DFT results

According to HSE06, VSnTeS2Se (Cm, monoclinic) (cell parameters taken from NbSnTeS2Se) has a computed energy band gap of 0.00 eV. Measurements on unstrained Si (Cmcm) find a smallest direct gap of 1.51 eV (single crystal, optical absorption). According to r2SCAN, open-framework Si (Si24) (sheared by +3.38% between the [010] and [100] axes) has a computed minimum direct band gap of 0.755 eV.